Simulation summary

Within r2SCAN+rVV10, InCu$_3$O$_2$ (Ibam) is found to have a formation energy of -0.50 eV per atom.
Pt$_2$Al (Pnma) was studied in HSE06 (remark: doubtful: it includes the strain energy of another functional's geometry), where its formation energy equals -1.04 eV per atom. As measured, Pt2Al (Pmma) has a formation enthalpy of -264 kJ/mol (quoted from the de Boer 1988 and Pretorius 1991 compilations).
InBiS$_2$ (P2$_1$/m) was studied in r2SCAN+SOC (remark: doubtful: it includes the strain energy of another functional's geometry), where its formation energy equals -0.54 eV per atom.
Within LDA, Zr$_3$Te$_2$Se (Cmcm) (remark: doubtful: it includes the strain energy of another functional's geometry) is found to have a formation energy of -1.06 eV per atom.
HPbOI (Pnma) was studied in PBEsol, where its formation energy equals -1.05 eV per atom.
TaWMo$_3$ (I4mm) was studied in SevenNet-0 (machine-learned potential), where its formation energy equals -0.12 eV per atom.
chalcopyrite CuBSe$_2$ was studied in r2SCAN, where its formation energy equals -0.19 eV per atom.
Ti2NbSn (Cmcm) was studied in LDA (remark: doubtful: it includes the strain energy of another functional's geometry), where its formation energy equals -0.36 eV per atom.
In$_3$PAs$_2$ (Pm) was studied in MACE-MPA-0 (machine-learned potential), where its formation energy equals -0.24 eV per atom.
Within r2SCAN, BaI$_2$O$_6$ (C2/c) is found to have a formation energy of -1.19 eV per atom. As measured, it has a formation enthalpy of -1027 kJ/mol, or -1.183 eV/atom (298 K).
In5Cl3I2 (C2/m) was studied in PBEsol (remark: doubtful: it relaxed to a cell whose proportions differ from the given one's by over 8%), where its formation energy equals -0.67 eV per atom.
ordered Rb$_{0.2}$Na$_{0.8}$I (C2/m) was studied in LDA (remark: doubtful: it includes the strain energy of another functional's geometry), where its formation energy equals -1.65 eV per atom.
Within r2SCAN, CaLaRh$_2$Sn$_4$ (P$\bar{1}$) is found to have a formation energy of -0.76 eV per atom.
Within PBEsol, Zr$_4$MnRh$_3$ (P4/mmm) is found to have a formation energy of -0.61 eV per atom.
Within r2SCAN, AuCu$_4$ (I4/mmm) is found to have a formation energy of 0.00 eV per atom.
Within PBEsol, B-V2O5 (C2/c) is found to have a formation energy of -2.31 eV per atom. In experiments on V2O5 (Pmmn), the formation enthalpy is -373 kcal/mol (298 K).
Within PBEsol, Nb$_4$Pd$_7$Pt$_5$ (Cm) is found to have a formation energy of -0.59 eV per atom.
CoNiSi$_4$ (Pmmn) was studied in LDA (remark: doubtful: it includes the strain energy of another functional's geometry), where its formation energy equals -0.49 eV per atom.
Within r2SCAN, VPtSe₃Te (Pm, monoclinic) (remark: doubtful: it includes the strain energy of another functional's geometry) is found to have a formation energy of -0.57 eV per atom.
chalcopyrite-type zinc tin antimonide was studied in MACE-MPA-0 (machine-learned potential), where its formation energy equals -0.06 eV per atom.
Within N12, Ca$_6$Cu$_6$As$_3$PSb$_2$ (P$\bar{6}$) (remark: doubtful: it includes the strain energy of another functional's geometry) is found to have a formation energy of -0.65 eV per atom.
SrAuZn$_3$ (I4mm) was studied in PET-OMat-S (machine-learned potential), where its formation energy equals -0.40 eV per atom.
Within PET-MAD-S 1.6 (machine-learned potential), La2PtAuGe4 (P-1) is found to have a formation energy of -0.83 eV per atom.
Hf$_4$Pt$_2$NiPdGe$_4$ (Cm) was studied in PET-OMat-S (machine-learned potential), where its formation energy equals -0.84 eV per atom.